Simulation summary

[DFT-PBEsol] Zr₂Ag (Cmmm, no. 65): heat of formation = 0.0 eV per atom
[BEEF-vdW] ErTi₃N₄ (P6₃/mmc, no. 194): net magnetization = 0.3 μB/atom
[r2SCAN+rVV10] Zr₃SSe₃Te₂ (Cm, no. 8) (remark: doubtful: it includes the strain energy of another functional's geometry): heat of formation = -1.4 eV per atom
[DFT-r2SCAN] Mn₂P₂O₇ (P2₁/c, no. 14): electron band mass = 0.44 m₀
[DFT-r2SCAN] NbWCoCu (Pmm2, no. 25), same cell size and shape as NbWIrCu: avg. NN distance rNN = 2.697 Å, mean bond length between the Co site and its 12 nearest neighbours = 2.747 Å
[DFT-r2SCAN] Ta5Mn4Ni (P4/mmm): density ρ = 13.88 g/cc, avg. NN distance rNN = 2.633 Å, a-axis length = 3.051 Å
[DFT-HSE06] MgLiCuGeSTe₃ (P1, no. 1): E_onset (α = 10 μm⁻¹) = 2.289 eV, reflectance R at λ = 589 nm = 25.80 %, 589 nm refractive index = 3.026, extinction coefficient at 589 nm = 0.323, 193 nm refractive index = 2.300, extinction coefficient at 193 nm = 1.929
[DFT-PBEsol] SrCuCrS₃ (P2₁/m, no. 11), parallel spin alignment: net magnetization = 0.5 μB/atom
[DFT-r2SCAN] Hf₂CrSi₂ (C2/m, no. 12): mean density of states in a window of roughly ±0.2 eV centred on EF = 0.473 states/eV per atom, spin polarization near EF = 0.00 %, largest on-site spin moment = 1.763 μ_B
[DFT-PBEsol] GaB₂P₂Sb (P3m1, no. 156): softest optical mode frequency at q = 0 (negative if unstable) = 83.88 1/cm
[DFT-PBEsol] HfTi₂N₃ (C2/m, no. 12), (010)-plane biaxial strain: -1%: atomic volume = 10 Å³ per atom
[rVV10] C₄₆H₂₆Br₆N₈O₁₂ (P1̄, no. 2), pressurized to 1 GPa: d_max from N to its first coordination shell = 1.354 Å, volumetric change = -5.817 %
[rVV10] C₄H₅N₃O₂ (P1, no. 1), pressurized to 8 GPa: electron band mass = 1.95 m₀
[DFT-HSE06] HfPdAg (I4mm, no. 107): calculated bandgap energy = 0.0 eV
[DFT (LDA)] Pt2Ag (Cmmm) (remark: doubtful: it includes the strain energy of another functional's geometry): heat of formation = 0.1 eV per atom
[DFT (LDA)] SrMoO₃ (Imma, no. 74), ε_[001] = +1.5%, uniaxial (remark: doubtful): mean density of states in a window of roughly ±0.2 eV centred on EF = 0.391 states/eV per atom
[DFT-r2SCAN] Bi₂O₂Se (I4/mmm, no. 139), [001]–[100] shear strain: +2.25%: calculated bandgap energy = 0.8 eV
[DFT-PBEsol] Pu₂Ni (P6̄2m, no. 189) (remark: not the ground state): density ρ = 15.07 g/cc, avg. NN distance rNN = 2.800 Å, a-axis length = 7.290 Å, lattice parameter c = 3.928 Å
[DFT-r2SCAN] ordered Mg₀.₄Zn₀.₆S₀.₂Se₀.₈ (R3m, no. 160): calculated Eg (direct) = 2.168 eV
[PET-OMat-S (machine-learned potential)] Ta₅WMn₄ (P4/mmm, no. 123), pressurized to 3 GPa: atomic volume = 15 Å³ per atom
[PBEsol+D3(BJ)] C₁₇H₁₀N₅O₈Te₄ (P1̄, no. 2): calculated bandgap energy = 0.8 eV
[DFT-HSE06] LiNbO3-type ZnTiO₃, ε_[0001] = +1.2%, uniaxial: calculated bandgap energy = 4.6 eV [observed: unstrained ZnTiO3 (R-3): band gap = 3.1 eV]
[DFT-r2SCAN] InNiSb (F4̄3m, no. 216): calculated bandgap energy = 0.0 eV
[DFT-r2SCAN] ScV₂ (P6/mmm, no. 191), (0001)-plane biaxial strain: +3%: strain perpendicular to the (0001) plane = -1.966 %
[AK13] Ga2O3 (Pnma): calculated Eg (direct) = 3.171 eV [observed: Ga2O3 (β, C2/m): smallest direct gap = 4.9 eV (ARPES)]
[vdW-DF-C09] Ge₇S₂SeTe₄ (R3m, no. 160): calculated bandgap energy = 0.3 eV
[PBEsol+D3] MgHgPb2P4 (I-4): bulk elastic modulus = 63 GPa
[GFN1-xTB (tight binding)] ordered W₀.₅Mo₀.₅S₂ (Pmma, no. 51) (remark: doubtful: it relaxed to a cell whose proportions differ from the given one's by over 8%): energy relative to the P6̄m2 ordering with 0% unlike pairs = 4.106 meV/atom
[r2SCAN+D3(BJ)] C6H4S4 (P-1), at 2 GPa: atomic volume = 13 Å³ per atom [observed: C6H4S4 (P-1) at ambient pressure: volume = 14.46 Å³/atom (100 K, diffraction)]
[MEAM (force field)] TiNiAl₆ (C2, no. 5), ε_[100] = -2.4%, uniaxial: atomic volume = 15 Å³ per atom
[DFT-r2SCAN] zeta′-Au₅Sn: mean density of states in a window of roughly ±0.2 eV centred on EF = 0.267 states/eV per atom
[r2SCAN+D3(BJ)] C₇H₅P (Pc, no. 7): atomic volume = 12 Å³ per atom